crystal & symmetry & method & volume [Å3/atom] & lab value \\
\hline
AlCoMn & P4/nmm & N12 & 11 & - \\
PdCs$_{2}$S$_{2}$ & Immm & DFT-r2SCAN & 29 & - \\
La$_{4}$B$_{2}$O$_{2}$N$_{3}$ & Cm & SevenNet-l3i5 (machine-learned potential) & 15 & - \\
Al$_{2}$Au$_{2}$Dy & P4/nmm & DFT-r2SCAN & 20 & - \\
Nb4Ru4CN3 & I4mm & PET-OMat-S (machine-learned potential) & 12 & - \\
CaBaSi & Pnma & DFT-PBEsol & 32 & - \\
Pb$_{4}$Si$_{4}$Ge$_{5}$C$_{3}$ & Imm2 & DFT-r2SCAN & 21 & - \\
Pd$_{5}$Yb & P6/mmm & DFT-r2SCAN & 18 & - \\
RbO$_{2}$ & C2/c & DFT-PBEsol & 18 & RbO2 (I4/mmm): volume = 21.23 Å³/atom (diffraction) \\
AlGaSeS & P3m1 & PET-OMAD-S+D3(BJ) (machine-learned potential) & 21 & - \\
VCaRbI$_{5}$Cl & P1 & PET-OMat-S (machine-learned potential) & 43 & - \\
Y3AuZn2 & P4/mmm & DFT-PBEsol & 22 & - \\